DFT results

## Y10S19 (P4_2/n)
DFT-HSE06 results
theoretical energy band gap: 1.2 eV

## CoNi6Cu (R-3m)
DFT-r2SCAN results
theoretical energy band gap: 0.0 eV

## thenardite-type cadmium orthosilicate
DFT-r2SCAN results
theoretical energy band gap: 2.2 eV

## Ni4InSb (Cmcm)
DFT-r2SCAN results
theoretical energy band gap: 0.0 eV

## ZrSnF6 (P2/c)
r2SCAN+rVV10 results
theoretical energy band gap: 4.2 eV

## Hg3In2Te6 (C2)
r2SCAN+rVV10 results
theoretical energy band gap: 0.7 eV
experiment: Hg3In2Te6 (phase not stated): band gap = 0.78 eV (100 K)

## LaMoO3 (Pnma)
DFT-r2SCAN results
theoretical energy band gap: 1.5 eV

## SrAu2SnS4 (I222)
an optimally tuned hybrid with spin-orbit coupling results
theoretical energy band gap: 2.1 eV

## Hg2ZnSe3 (Cc)
DFT-HSE06 results
theoretical energy band gap: 0.6 eV

## strontium germanate (Pm-3m)
DD-RSH-CAM with spin-orbit coupling results
theoretical energy band gap: 3.2 eV
experiment: band gap = 2.7 eV (cubic perovskite)

## AlSiCN (P3m1)
r2SCANh results
theoretical energy band gap: 4.5 eV

## double perovskite Sr2ScTaO6 (P2_1/c)
DFT-HSE06 results
theoretical energy band gap: 5.1 eV

## YSeCl (Pmmn)
an optimally tuned hybrid with spin-orbit coupling results
theoretical energy band gap: 4.0 eV

## ordered Mg0.25Hg0.25Cd0.5S (I-42m)
DFT-HSE06 results
theoretical energy band gap: 2.2 eV

## Be15TiS16 (I-43m)
DFT-HSE06 results
theoretical energy band gap: 1.9 eV

## SrAl2Te4 (P4/nbm)
DFT-HSE06 results
theoretical energy band gap: 2.2 eV